| Formula | Space group | System | Functional | Remark | Result | experimental value |
|---|---|---|---|---|---|---|
| Pb3MgSe2Te2 | R3m, no. 160 | on the lattice of Pb3CdSe2Te2 | hybrid DFT (HSE06) | - | calculated smallest direct gap 1.094 eV | - |
| titanium(IV) oxide-II | Pbcn, no. 60 | - | hybrid DFT (HSE06) | - | calculated smallest direct gap 4.297 eV | TiO2 (anatase, I41/amd): smallest direct gap = 3.98 eV (experiment quoted from earlier work) |
| Ba3Sr4O7 | Immm, no. 71 | - | optB88-vdW | - | calculated smallest direct gap 2.458 eV | - |
| AlIn2GaO6 | P-6m2, no. 187 | on the lattice of ScIn2GaO6 | hybrid DFT (HSE06) | - | calculated smallest direct gap 3.159 eV | - |
| Al3As2Sb | I-4m2 | at 6 GPa | HSEsol | - | calculated smallest direct gap 1.841 eV | - |
| zinc aluminum selenide | I-42m, no. 121 | -2% biaxial strain in the (110) plane | DFT (r2SCAN) | - | calculated smallest direct gap 2.489 eV | ZnAl2Se4 (I-4): band gap = 3.52 eV (at 13 K, by optical spectroscopy, on a single crystal) |
| SrCaMgS3 | C2/c, no. 15 | - | evGW@r2SCAN | - | calculated smallest direct gap 5.033 eV | - |
| GaAsO4 | F-43m | - | r2SCANh+SOC | - | calculated smallest direct gap 4.706 eV | - |
| Rb3LiI8 | Cm, no. 8 | - | DD-RSH-CAM+SOC | - | calculated smallest direct gap 2.273 eV | - |
| Rb2NaLiSe2 | P-4m2, no. 115 | on the lattice of Rb2NaLiS2 | evGW@r2SCAN | - | calculated smallest direct gap 5.120 eV | - |
| Cd6S3Se2Te | P31m, no. 157 | - | hybrid DFT (HSE06) | - | calculated smallest direct gap 1.505 eV | - |
| RbInO2 | R3m, no. 160 | - | HSEsol | - | calculated smallest direct gap 3.869 eV | - |
| Mg3HgS4 | P-43m, no. 215 | at 1 GPa | evGW@r2SCAN | - | calculated smallest direct gap 3.912 eV | - |
| ZrHf2S2Se4 | C2, no. 5 | - | DFT (r2SCAN) | - | calculated smallest direct gap 1.541 eV | - |
| Ag4SiGeSe6 | Cm, no. 8 | - | PBE0 | - | calculated smallest direct gap 1.028 eV | - |
| RbScO2 | I-42d | at 3 GPa | DD-RSH-CAM | - | calculated smallest direct gap 7.144 eV | - |
| InAl2B2N5 | Imm2, no. 44 | +3% uniaxial strain along [001], other dimensions held | hybrid DFT (HSE06) | - | calculated smallest direct gap 3.298 eV; energy relative to the unstrained structure 11.71 meV atom⁻¹; uniaxial stress σ (positive in tension) 13.57 GPa | - |
| In2AlAs2Sb | I-4m2, no. 119 | - | r2SCAN0 | - | calculated smallest direct gap 1.587 eV | - |
| zinc-blende boron monophosphide | - | +2% uniaxial strain along [110], other dimensions held | PBE0 | - | calculated smallest direct gap 4.818 eV; energy relative to the unstrained structure 5.686 meV atom⁻¹; uniaxial stress σ (positive in tension) 8.039 GPa | BP (F-43m): smallest direct gap = 4.25 eV (film, photo- and electroreflectance) |
| Ga2IBr | C2/m, no. 12 | - | HISS+SOC | - | calculated smallest direct gap 1.284 eV | - |
| Cu2GeSSe2 | Cmc21, no. 36 | - | hybrid DFT (HSE06) | - | calculated smallest direct gap 1.123 eV | - |
| BeCdSi2As4 | I-4, no. 82 | - | hybrid DFT (HSE06) | - | calculated smallest direct gap 1.877 eV | - |
| GeS2 | P42/nmc | +3.6% shear strain between [100] and [001] | DD-RSH-CAM | - | calculated smallest direct gap 2.931 eV | - |
| rutile SnO2 | P42/mnm | +3.6% shear strain between [001] and [110] | hybrid DFT (HSE06) | - | calculated smallest direct gap 2.913 eV; energy relative to the unstrained structure 4.932 meV atom⁻¹; tangential stress 3.654 GPa | unstrained SnO2 (rutile, P42/mnm): band gap = 3.5 eV |
| tricalcium tungstate | C2/m, no. 12 | - | hybrid DFT (HSE06) | - | calculated smallest direct gap 4.623 eV | - |
| Bi4Te3S3 | Pmn21 | - | HSE06+D3(BJ) | - | calculated smallest direct gap 1.249 eV | Bi2Te1.5S1.5 (alloy, R-3m): band gap = 0.2 eV (ARPES at 10-80 K) |
| AuGaTe2 | P1, no. 1 | -0.5% biaxial strain in the (001) plane | M08-SO | - | calculated smallest direct gap 2.982 eV | - |
| SnSb2Te4 | R-3m, no. 166 | -0.5% uniaxial strain along [1-100] | hybrid DFT (HSE06) | - | calculated smallest direct gap 0.539 eV | - |
| GaAlN2 | P-4m2, no. 115 | -0.8% biaxial strain in the (001) plane | r2SCANh | - | calculated smallest direct gap 4.008 eV | - |
| β-MoSi2 | P6222 | +1.2% biaxial strain in the (10-10) plane | WC | doubtful: the gap is so narrow that the bands may be crossed or inverted | calculated smallest direct gap 0.529 eV | - |
| cubic perovskite CsYbCl3 | Pm-3m, no. 221 | +1.6% uniaxial strain along [110] | hybrid DFT (HSE06) | - | calculated smallest direct gap 3.142 eV | - |
| Li2Tl2STe3 | C2, no. 5 | +0.5% biaxial strain in the (001) plane | DFT (PBEsol) | - | calculated smallest direct gap 0.598 eV | - |